DFT results

With HSE06+D3, we obtain for monoclinic Br2ICl (C2/m) (-3% equibiaxial strain in (001)) an a of 16.60 Å, a lattice parameter b of 6.942 Å, a unit-cell parameter c of 5.210 Å, a calculated density of 3.726 g/cc, an average nearest-neighbour interatomic distance of 2.499 Å and a minimum first-shell coordination distance d_min of Br of 2.375 Å. Calculations on Sc3In3GaN7 (R3m) (-0.5% biaxial strain in the (0001) plane) with r²SCAN yield an a of 3.192 Å, a unit-cell parameter c of 54.93 Å, a calculated density of 6.652 g/cc, an average nearest-neighbour interatomic distance of 2.243 Å, a minimum first-shell coordination distance d_min of Ga of 2.179 Å and a longest Ga bond length in the first coordination shell of 2.181 Å. Calculations on kawazulite (Bi2Te2Se) with r2SCAN+D3(BJ) yield an a of 4.302 Å, a unit-cell parameter c of 30.83 Å, a calculated density of 7.581 g/cc, an average nearest-neighbour interatomic distance of 3.051 Å, a minimum first-shell coordination distance d_min of Te of 3.040 Å and a longest Te bond length in the first coordination shell of 3.040 Å. In the lab, it shows a = 4.28, c = 29.86 Å and a density of 8.08 g/cm³ (kawazulite, calculated from X-ray cell). With GGA-PBEsol, we obtain for cubic Y3MgO (Pm-3m) an a of 4.777 Å, a calculated density of 4.676 g/cc and an average nearest-neighbour interatomic distance of 2.587 Å. With r²SCAN, we obtain for orthorhombic Ba4SSe3 (Pmmm) an a of 4.659 Å, a lattice parameter b of 6.597 Å, a unit-cell parameter c of 9.325 Å, a calculated density of 4.741 g/cc and an average nearest-neighbour interatomic distance of 3.275 Å. With r²SCAN, we obtain for cubic CuAgSb (F-43m) an a of 6.158 Å, a calculated density of 8.337 g/cc, an average nearest-neighbour interatomic distance of 2.667 Å, a minimum first-shell coordination distance d_min of Sb of 2.667 Å and a longest Sb bond length in the first coordination shell of 2.667 Å. With r²SCAN, we obtain for tetragonal SnCdLi2S4 (I-42m) an a of 5.663 Å, a unit-cell parameter c of 11.32 Å, a calculated density of 3.415 g/cc, an average nearest-neighbour interatomic distance of 2.430 Å, a minimum first-shell coordination distance d_min of Li of 2.425 Å and a longest Li bond length in the first coordination shell of 2.425 Å. With r²SCAN, we obtain for tetragonal Mg3GeSe4 (I-42m) an a of 6.046 Å, a unit-cell parameter c of 12.08 Å, a calculated density of 3.471 g/cc and an average nearest-neighbour interatomic distance of 2.596 Å. With GGA-PBEsol, we obtain for H4FeO2Br2 (C2/m) an a of 7.824 Å, a lattice parameter b of 8.623 Å, a unit-cell parameter c of 3.670 Å, a calculated density of 3.431 g/cc, an average nearest-neighbour interatomic distance of 1.391 Å and a conventional unit cell angle β of 100.3 deg. With r²SCAN, we obtain for Mg2V2O7 (P-1) (-1% biaxial strain in the (010) plane) an a of 4.881 Å, a lattice parameter b of 5.438 Å, a unit-cell parameter c of 10.49 Å, a calculated density of 3.327 g/cc, an average nearest-neighbour interatomic distance of 1.755 Å and a minimum first-shell coordination distance d_min of O of 1.630 Å. In the lab, Mg2V2O7 (P-1) shows a = 4.928, b = 5.416, c = 10.67 Å (powder X-ray diffraction, on the paper's own axes). In the lab, unstrained Mg2V2O7 (triclinic, P-1) shows a density of 3.1 g/cm³ (observed density). Calculations on IrO2 (P42/mnm) (-3.6% biaxial strain in the (110) plane) with r²SCAN yield an a of 4.457 Å, a unit-cell parameter c of 3.048 Å, a calculated density of 12.32 g/cc, an average nearest-neighbour interatomic distance of 1.920 Å, a minimum first-shell coordination distance d_min of Ir of 1.879 Å and a longest Ir bond length in the first coordination shell of 1.981 Å. Experiment gives unstrained IrO2 (rutile, P42/mnm) a = 4.49, c = 3.14 Å. Experiment gives unstrained IrO2 (tetragonal, P42/mnm) a density of 11.66 g/cm³. With r²SCAN, we obtain for orthorhombic NiMo (Pmma) an a of 4.251 Å, a lattice parameter b of 2.604 Å, a unit-cell parameter c of 4.652 Å, a calculated density of 9.971 g/cc, an average nearest-neighbour interatomic distance of 2.581 Å and a minimum first-shell coordination distance d_min of Ni of 2.570 Å.